Simulation summary

PBEsol run on dhcp La finished: spin moment of lanthanum = 0.00 μ_B
PBE run on CdSiP2 (I-42d) finished: compression modulus = 75 GPa [observed: bulk modulus = 97 GPa (chalcopyrite)]
optB86b-vdW run on orthorhombic NaScSe2O6 (Pnma, #62) finished: calculated energy band gap = 3.78 eV [observed: optical gap = 5.5 eV (298 K, UV-vis diffuse reflectance)]
DD-r2SCANH with spin-orbit coupling run on Na2In2GeS6 (Cc), on the r2SCAN+rVV10 structure finished: calculated energy band gap = 4.18 eV [observed: band gap = 3.17 eV (powder, 298 K, UV-vis diffuse reflectance)]